lithium hexafluoroplumbate(IV) (P-31m) by BLYP -> frequency of the lowest Γ-point optical mode (negative values denote imaginary frequencies) 118.7 1/cm
hcp elemental tantalum by DFT-LDA (remark: doubtful) -> frequency of the lowest Γ-point optical mode (negative values denote imaginary frequencies) -59.91 1/cm
Ti2PdAg (Fm-3m) by PET-OMat-S (machine-learned potential) -> frequency of the lowest Γ-point optical mode (negative values denote imaginary frequencies) 66.63 1/cm
lanthanum scandium oxide (R-3c) by DFT (PBEsol) -> frequency of the lowest Γ-point optical mode (negative values denote imaginary frequencies) -65.04 1/cm, direction-averaged optical dielectric constant 5.122, orientationally averaged refractive index in the long-wavelength limit 2.263, optical birefringence (extraordinary minus ordinary) -0.108 [experiment: LaScO3 (Pnma): refractive index = 2.15 (film, ellipsometry at 400 nm)]